Computed values

When Pd12Re in Im-3 is calculated with HSE06 hybrid DFT, the Hill-averaged Poisson ratio is 0.348, the speed of sound (longitudinal, polycrystalline) is 4.454 km/s, the isotropic aggregate VS is 2.148 km/s and the Debye temperature from elastic wave velocities is 288.9 K.
We ran PBEsol+DMFT on Fe5PtCoNi3 in P4mm (-1.6% biaxial strain in the (001) plane) and found that its computed bandgap is 0.00 eV.
When CMgN2 in R-3m (-1.5% biaxial strain in the (11-20) plane, other dimensions held) is calculated with HSE06+BSE, the ground-state direct-exciton binding energy is 1.296 eV and the BSE refractive index at 589 nm is 1.943.
When Ir3Si in Fm-3m is calculated with r2SCAN+rVV10, the density of states within about 0.2 eV of the Fermi energy is 1.315 states/eV per atom and the ⟨vF⟩ is 2.372 10⁵ m/s.
We ran mBEEF on HgCoS2 in R-3m and found that its density of states within about 0.2 eV of the Fermi energy is 0.551 states/eV per atom and its ⟨vF⟩ is 4.082 10⁵ m/s.
We ran DD-r2SCANH on chalcopyrite AgAlTe2 and found that its computed direct gap Eg,dir is 2.267 eV. Experiment gives it a band gap of 2.27 eV (300 K, room-temperature measurement quoted from Tell et al.).
When As3GaIn3P in R3m (at 4 GPa) is calculated with AM05 (remark: doubtful: the gap is so narrow that the bands may be crossed or inverted), the computed direct gap Eg,dir is 0.016 eV.
We ran optB88-vdW on CO2 phase III and found that its cell volume per atom is 13.7 Å^3/atom. When CO2 (Pa-3) is measured, the volume is 14.82 Å³/atom (150 K, diffraction).
We ran r2SCAN meta-GGA on Ag3HfTi in P4mm (on the lattice of HfTiCu3) and found that its magnetic moment is 0.07 μB per atom.
We ran r2SCAN meta-GGA on ordered NaBr0.5I0.5 in R-3m and found that its B0 is 19 GPa.
We ran M08-SO on PbSb2O6 in Pmma and found that its computed direct gap Eg,dir is 6.964 eV.
We ran EAM (force field) on hexagonal Mg2Ni (remark: doubtful: it relaxed to a cell whose proportions differ from the given one's by over 8%) and found that its cell volume per atom is 19.2 Å^3/atom. Experimentally, it has a volume of 17.17 Å³/atom (diffraction).